* MoNb2TiN4 (11-20) (space group #187), t_film = 7.3 Å: DFT (PBE) mean nearest-neighbour distance 2.088 Å, geometric slab thickness excluding atomic radii 5.586 Å, smallest interatomic separation 1.943 Å
* Hf2Te3S3, neutral v_Te defect (next to 1 S) in a sheet, 32-atom simulation cell: WC (remark: doubtful) WF 5.03 eV
* BC8 carbon, Ga_C defect, substituted fraction x = 1/32: DFT (PBE) total spin magnetic moment of the cell 0.980 μB, max. atomic spin moment m_s 0.329 μB
* FeB-type TiSi (space group Pnma), (001) surface, 9.9 Å film: DFT (PBEsol) mean nearest-neighbour distance 2.448 Å, geometric slab thickness excluding atomic radii 9.115 Å, smallest interatomic separation 2.367 Å
* tetragonal TlSe (space group I4/mcm), (101) surface, 10.8 Å film: PBE0@PBE calculated minimum direct band gap 2.339 eV [observed: bulk TlSe (I4/mcm): smallest direct gap 1.05 eV (along c, polarised optical measurement)]
* cubic perovskite barium ruthenium trioxide (space group #221), Na_Ba defect, substituted fraction x = 1/7: MACE-MPA-0 (machine-learned potential) substitution energy 2.98 eV
* Ge2SiC (1 0 0) (space group #31), t_film = 4.6 Å: r2SCAN+SOC N(E) within ~0.2 eV of E_F 0.383 states/eV per atom
* C40 NbSi2 (space group P6422): RPBE calculated band gap E_g 0.00 eV [observed: band gap 0 eV (a metal, no gap)]
* AgIrRu2 (space group #47): WC N(E) within ~0.4 eV of E_F 1.205 states/eV per atom
* B2 cobalt monoaluminide (space group #221), Ru_Co defect, 25% Ru-doped: SCAN (remark: doubtful: the average over energy may be far from the value at the Fermi level itself, and can even change the other way) N(E) within ~0.4 eV of E_F 0.245 states/eV per atom
* In3ScN4 (space group #6): DFT (PBEsol) calculated maximum gap around the Fermi energy 0.711 eV, calculated energy separation between the highest filled and lowest empty states 0.711 eV
* TaTiSi4 (space group #22): revPBE N(E) within ~0.4 eV of E_F 0.274 states/eV per atom
* In3NPAs (11-20) (space group #156), t_film = 8.0 Å: PET-OMat-S (machine-learned potential) surface energy γ 0.35 J m⁻²
* K3NaIn4Te8 (space group P422): PET-OMAD-S (machine-learned potential) Voigt–Reuss–Hill shear modulus 10.11 GPa, aggregate Young's modulus Y (VRH) 25.72 GPa, highest Γ-point phonon frequency of the simulation cell 187.3 cm^-1, alloy formation enthalpy from the I4/mcm parent compounds KInTe2 and NaInTe2 3.094 meV atom⁻¹, ν_H 0.271, v_L (polycrystal) 2.494 km s⁻¹
* TiZr2Sc4O12 (space group #148): HSE06 hybrid DFT (remark: doubtful: it includes the strain energy of another functional's geometry) alloy formation enthalpy from the R-3 parent compounds Sc4Ti3O12 and Sc4Zr3O12 23.31 meV atom⁻¹
* ferroelectric LiNbO3 (space group R3c): RPBE (remark: doubtful: it includes the strain energy of another functional's geometry) ΔE_f -2.43 eV/atom [observed: formation enthalpy -1365.2 kJ/mol (hexagonal, 298 K)]
* GaInTe2, neutral v_In defect in a sheet, 36-atom simulation cell: DFT (PBEsol) (remark: doubtful) WF 4.75 eV
* GaAlN2 (space group P3m1), (11-20) surface, 9.4 Å film: PBE0@PBE calculated band gap E_g 4.34 eV
* BaSrPrSbO6 (space group F-43m): revTPSS (remark: doubtful: the cells may be in different spin or electronic states, so their differences needn't come from the stated change) N(E) within ~0.4 eV of E_F 0.385 states/eV per atom, spin polarisation near the Fermi level 99.64 %, max. atomic spin moment m_s 1.822 μB
* Ga3AlCd2Se8 (space group #5): TPSS calculated band gap E_g 1.72 eV
* In2GaP3 (space group Imm2), (100) surface, 6.0 Å film: PBE+D3(BJ) (remark: doubtful: it includes the strain energy of another functional's geometry) surface energy γ 0.93 J m⁻²
* zinc orthogermanate (1 1 0) (space group #122), t_film = 7.6 Å: DFT (PBE) electron affinity 5.18 eV
* Ti2BC (1 0 0) (space group #11), t_film = 8.7 Å: PET-OMat-S (machine-learned potential) surface energy γ 1.59 J m⁻²
* Nb2LiKO6 (space group #146): DFT (PBE) calculated band gap E_g 2.77 eV